[r²SCAN] rock-salt YN in Fm-3m, +1.5% uniaxial strain along [001], other dimensions held: energy relative to the unstrained cell = 3.244 meV/atom, uniaxial stress, positive in tension = 4.589 GPa
[WC] HgMoZr2 in P4/mmm (remark: doubtful: it includes the strain energy of another functional's geometry): formation energy = -0.3 eV per atom
[rMS-RPBEl] AlGa2N2P in P3m1, external pressure of 5 GPa: volume = 14 Å³ per atom
[HSE06] O6Pb2ScTa in P2_1/c: formation energy = -2.4 eV per atom
[HSE06] Hg3Mg3S4Se2 in P3m1: calculated band gap = 1.1 eV
[PBEsol] AuLaPtZn2 in P4/nmm: volume = 19 Å³ per atom
[r²SCAN] CoCu2S4Sn in Fmm2: magnetic moment = 0.0 μB per atom
[PET-OMat-S (machine-learned potential)] In4PbPd6Sn in C2/m: shear modulus (Hill average) = 18.88 GPa, Young's modulus (Hill average) = 53.07 GPa, Poisson's ratio (Hill average) = 0.406, longitudinal speed of sound in a polycrystal = 3.377 km/s, transverse speed of sound in a polycrystal = 1.345 km/s, elastic Debye temperature = 170.4 K
[HSE06] FeHfMnNb in F-43m: calculated band gap = 0.0 eV
[r²SCAN] AlCu2InSe4 in C2: median energy of the optical transitions = 4.694 eV, energy relative to the I-42m order = -1.044 meV/atom
[MACE-MPA-0 (machine-learned potential)] CdO5Zn4 in I4/mmm: bulk modulus = 155 GPa
[PBEsol] AgAsPdSbSr in P4/nmm, using the SrPdCuAsSb cell parameters: density of states within about 0.2 eV of the Fermi level = 0.334 states/eV per atom
[HSE06] antiperovskite Ca3SnO in Pm-3m, +1.5% biaxial strain in the (110) plane: volume = 23 Å³ per atom; vs expt.: unstrained Ca3SnO (Pm-3m): volume 22.59 Å³/atom (diffraction)
[PBEsol] Au8Fe3 in C2/m: magnetic moment = 0.9 μB per atom
[PET-OMAD-S (machine-learned potential)] Pd5Rh3 in I-4m2: volume = 14 Å³ per atom
[rVV10] C23H12F3NO6Se4 in P-1, using the C23H12F3NO6S4 cell parameters: mean distance to the nearest neighbour = 1.277 Å, mean distance from the Se site to its 2 nearest neighbours = 1.916 Å